{"compound": "triclinic PbAl9P9Te2S36", "space_group": "#1", "method": "HSE06", "computed Eg (direct) [eV]": 1.95}
{"compound": "trigonal BiMg2AlTe2", "space_group": "#156", "method": "HSE06", "computed Eg (direct) [eV]": 1.19}
{"compound": "orthorhombic SbBrCl2", "space_group": "#62", "method": "HSE06+D3", "computed Eg (direct) [eV]": 4.39, "ρ [g/cc]": 3.86, "energy relative to competing phases [meV atom⁻¹]": 5}
{"compound": "rhombohedral CoGaV3Se8", "space_group": "#160", "method": "HSE06", "computed Eg (direct) [eV]": 1.36}
{"compound": "rhombohedral RhAlSi6", "space_group": "#148", "method": "HSE06", "computed Eg (direct) [eV]": 1.02}
{"compound": "orthorhombic Al3BC", "space_group": "#62", "method": "HSE06", "computed Eg (direct) [eV]": 1.31}
{"compound": "NiAs-type MnSe", "space_group": "P63/mmc", "method": "HSE06", "computed Eg (direct) [eV]": 2.65, "computed Eg (with SOC) [eV]": 2.00, "experiment": "MnSe (F-43m): band gap = 3.4 eV (film); MnSe (NaCl type, Fm-3m): band gap = 2.5 eV"}
{"compound": "rhombohedral Rb2KAg3P2", "space_group": "#166", "method": "HSE06", "computed Eg (direct) [eV]": 2.02, "computed Eg (with SOC) [eV]": 1.99}
{"compound": "scheelite-type PbWO4", "space_group": "#88", "method": "r2SCANh", "computed Eg (direct) [eV]": 4.51, "computed Eg (with SOC) [eV]": 4.13, "ρ [g/cc]": 8.40, "energy relative to competing phases [meV atom⁻¹]": -65, "experiment": "band gap = 3.9 eV (scheelite), optical gap = 4.3 eV (exciton peak from polarized reflectivity), density = 8.3 g/cm³ (scheelite, single crystal)"}
{"compound": "antiperovskite Ca3SnO", "space_group": "Pm-3m", "method": "HSE06", "computed Eg (direct) [eV]": 0.37}
{"compound": "tetragonal PdPtS2", "space_group": "#84", "method": "HSE06", "computed Eg (direct) [eV]": 1.00, "ρ [g/cc]": 8.87, "energy relative to competing phases [meV atom⁻¹]": 34}
{"compound": "triclinic Hg3S2O7", "space_group": "#1", "method": "HSE06", "computed Eg (direct) [eV]": 3.39, "computed Eg (with SOC) [eV]": 3.28}
{"compound": "monoclinic Ag6PbSnGe6Si2P12", "space_group": "#8", "method": "HSE06", "computed Eg (direct) [eV]": 0.87}
{"compound": "tetragonal LiGaO2", "space_group": "#92", "method": "HSE06", "computed Eg (direct) [eV]": 5.12, "experiment": "LiGaO2 (Pna21): optical gap = 5.6 eV (at an unstated temperature, on a sample made by ion exchange)"}
{"compound": "Tm4B6O15", "space_group": "C2/c", "method": "HSE06", "remark": "4f levels left out", "computed Eg (direct) [eV]": 7.64, "computed Eg (with SOC) [eV]": 7.48}
{"compound": "orthorhombic Ta2O3Cl3", "space_group": "#38", "method": "HSE06", "computed Eg (direct) [eV]": 1.96, "ρ [g/cc]": 3.86}
{"compound": "monoclinic MgGaSiAs3", "space_group": "#9", "method": "HSE06", "computed Eg (direct) [eV]": 1.23}
{"compound": "orthorhombic Mg3CdTe4", "space_group": "#31", "method": "HSE06", "computed Eg (direct) [eV]": 2.83, "ρ [g/cc]": 4.22, "energy relative to competing phases [meV atom⁻¹]": 2, "experiment": "Mg3CdTe4 (alloy, F-43m): band gap = 2.8 eV (film)"}
{"compound": "irarsite (IrAsS)", "space_group": "#198", "method": "HSE06", "computed Eg (direct) [eV]": 2.93, "computed Eg (with SOC) [eV]": 2.36, "ρ [g/cc]": 10.28, "energy relative to competing phases [meV atom⁻¹]": 6, "experiment": "IrAsS (pyrite type, Pa-3): density = 10.23 g/cm³ (298 K, X-ray density)"}
{"compound": "orthorhombic BaPbS3", "space_group": "#62", "method": "HSE06", "computed Eg (direct) [eV]": 0.81}
{"compound": "Mg2Ga2Sb2TeSe", "space_group": "Pm", "method": "HSE06", "computed Eg (direct) [eV]": 1.65}
{"compound": "rhombohedral Ba4AgHgGeSb", "space_group": "#160", "method": "r²SCAN", "computed Eg (direct) [eV]": 0.39}
{"compound": "rhombohedral In4SeS3", "space_group": "#160", "method": "HSE06", "computed Eg (direct) [eV]": 1.53}
{"compound": "rhombohedral MgGe4Se5", "space_group": "#166", "method": "HSE06", "computed Eg (direct) [eV]": 0.54}